DFT-PBE run on BrIn [Cmcm] finished: cell parameter a = 4.623 Å, b-axis length = 12.655 Å, cell length c = 4.677 Å; vs expt.: a = 4.46, b = 12.39, c = 4.73 Å (diffraction, on the paper's own axes)